* MoW₃ (Fm-3m, No. 225), on the lattice of Nb3Mo: DFT-PBE (remark: without LO-TO splitting) maximum zone-center phonon frequency (no LO-TO splitting) 184 cm-1
* CoAlO₃ (R-3, No. 148), at 9 GPa: MS2 (remark: doubtful) hole effective mass (harmonic mean over directions) 3.740 m_0
* dhcp aluminium, at 1.5 GPa: DFT-r2SCAN average volume per atom 16 Å³/atom [observed: Al (Fm-3m) at ambient pressure: volume = 16.41 Å³/atom (diffraction)]
* Cs2Nb2I3Br3 (Amm2), +1% biaxial strain in the (001) plane, other dimensions held: DFT-PBE computed E_gap 0.8 eV
* Mo₂S₃Se (P3m1, No. 156), +3.6% shear strain between [11-20] and [0001]: GFN1-xTB (tight binding) (remark: doubtful: it relaxed to a cell whose proportions differ from the given one's by over 8%) lowest optical phonon frequency at Γ (imaginary shown as negative) 19.06 cm-1
* Cd₄Se₃Te (P3m1, No. 156): SevenNet-0+D3(BJ) (machine-learned potential) heat of formation -0.5 eV atom⁻¹
* Ga₂Te₂ClI, two-dimensional crystal, +3% biaxial strain in its plane: PW91 conduction-band effective mass 0.24 m_0
* rhombohedral lanthanum aluminum oxide, +1% biaxial strain in the (0001) plane: DFT (LDA) conduction-band effective mass 0.82 m_0
* L11 PtCo (R-3m, No. 166): DFT-r2SCAN (remark: not the ground state) D(E) averaged from about 0.4 eV below to about 0.4 eV above E_F 1.044 states/eV per atom, maximum site-projected spin moment 2.009 μ_B [observed: PtCo (P4/mmm): ordered moment = 1.7 μB (powder, for Co, neutron diffraction)]
* hexagonal pentamolybdenum trisilicide: PET-OMat-S (machine-learned potential) heat of formation -0.3 eV atom⁻¹ [observed: Mo5Si3 (tetragonal T1, I4/mcm): formation enthalpy = -67 kcal/mol, or -0.363 eV/atom (298 K)]
* Sn₃GeO₈ (Pmm2, No. 25): DFT-PBE energy per atom referenced to the Immm atomic arrangement 6.745 meV atom⁻¹
* CoRuTa₄ (P4/mmm, No. 123): SevenNet-0 (machine-learned potential) lowest optical phonon frequency at Γ (imaginary shown as negative) 51.53 cm-1
* InGa₅As₆ (P3m1, No. 156), -1% uniaxial strain along [0001]: DFT-PBEsol (remark: without LO-TO splitting) maximum zone-center phonon frequency (no LO-TO splitting) 272 cm-1
* In₂TeSe (P6₃mc, No. 186): GW (G₀W₀@PBE) computed E_gap 0.6 eV
* CeAg₂Ga₂ (I4/mmm, No. 139): DFT (LDA) (remark: doubtful: it includes the strain energy of another functional's geometry) heat of formation -0.3 eV atom⁻¹
* KLaO₂ (R-3m, No. 166), +2.4% biaxial strain in the (10-10) plane: TASK (remark: doubtful) conduction-band effective mass 0.93 m_0
* YAu2 (P6/mmm), at 3 GPa: WC D(E) averaged from about 0.2 eV below to about 0.2 eV above E_F 0.686 states/eV per atom
* Sr₂BN₂Br (R-3m, No. 166), -2% biaxial strain in the (0001) plane: DFT-PBEsol strain component in the direction normal to (0001) 1.696 %
* Sr2MnVO6 (Fm-3m): DFT-PBEsol (remark: doubtful) total magnetic moment per atom 0.2 μB per atom
* ScAlO3 (R3c), +0.8% biaxial strain in the (0001) plane: DFT (LDA) strain energy per atom 1.797 meV atom⁻¹, avg. in-plane stress (+ = tension) 3.954 GPa
* AuNi₃In₂ (P-6m2, No. 187): DFT-r2SCAN (remark: doubtful) D(E) averaged from about 0.2 eV below to about 0.2 eV above E_F 0.502 states/eV per atom
* KSc₂CuO₄ (C2/m, No. 12), at 8 GPa: DFT-PBEsol (remark: doubtful) lattice parameter c 5.375 Å, distance from scandium to the furthest atom in its first coordination sphere 2.145 Å
* PbO, sheet: DFT-r2SCAN heat of formation -1.3 eV atom⁻¹
* HfMoO₅ (C2/m, No. 12), -2.4% uniaxial strain along [100]: HSE06@PBE computed E_gap 3.8 eV
* Cd2STe (P-4m2), +1% biaxial strain in the (110) plane: DFT-PBE lattice parameter a 4.438 Å, lattice parameter c 6.315 Å, mass density 5.134 g/cc, mean nearest-neighbour distance 2.675 Å, shortest S–neighbor distance in the first coordination shell 2.623 Å, distance from sulfur to the furthest atom in its first coordination sphere 2.623 Å
* SiSb₂O₇ (P6₃/m, No. 176): HSE06@PBE computed lowest direct band-gap energy E_dir 3.465 eV
* RbSnBr₃ (rubidium tin tribromide) (Pm-3m, No. 221): DFT-PBE average volume per atom 41 Å³/atom
* Mo₃S₄Se₂, two-dimensional crystal, -1% biaxial strain in its plane: DFT-PBE computed E_gap 1.8 eV
* Fe₄Co₃Ni (P4/mmm, No. 123): EAM (force field) average volume per atom 11 Å³/atom
* GeSi₃O₈ (C2/m, No. 12), +2% biaxial strain in the (010) plane: DFT-r2SCAN distance from germanium to the furthest atom in its first coordination sphere 1.941 Å, strain component in the direction normal to (010) -0.984 %
* MgZnO₂ (P3m1, No. 156): CHGNet 0.3.0 (machine-learned potential) average volume per atom 12 Å³/atom
* Sb2FeGaO6 (R3), -3% biaxial strain in the (0001) plane: DFT-PBEsol (remark: doubtful: the k-points may have missed a band edge, or a crossing of bands) hole effective mass (harmonic mean over directions) 2.226 m_0